DFT results

* Ga₂AlAs₃ [P3m1, No. 156], +1.2% equibiaxial strain in (0001): r2SCAN meta-GGA (remark: without LO-TO splitting) highest zone-center phonon 378 cm-1
* Li₂ZnCl₄ [P4̄2m, No. 111]: r2SCAN+D3(BJ) formation energy -1.81 eV/atom
* GeSi₃ [P4̄m2, No. 115]: r2SCAN meta-GGA (remark: without LO-TO splitting) highest zone-center phonon 495 cm-1 [experimental value: Si0.75Ge0.25 (diamond-type random alloy, Fd-3m): highest zone-centre phonon = 502 cm⁻¹ (film, 300 K, Raman scattering)]
* LuSeO₃F [P2₁/m, No. 11]: DFT (PBEsol) volume 15.8 Å³/atom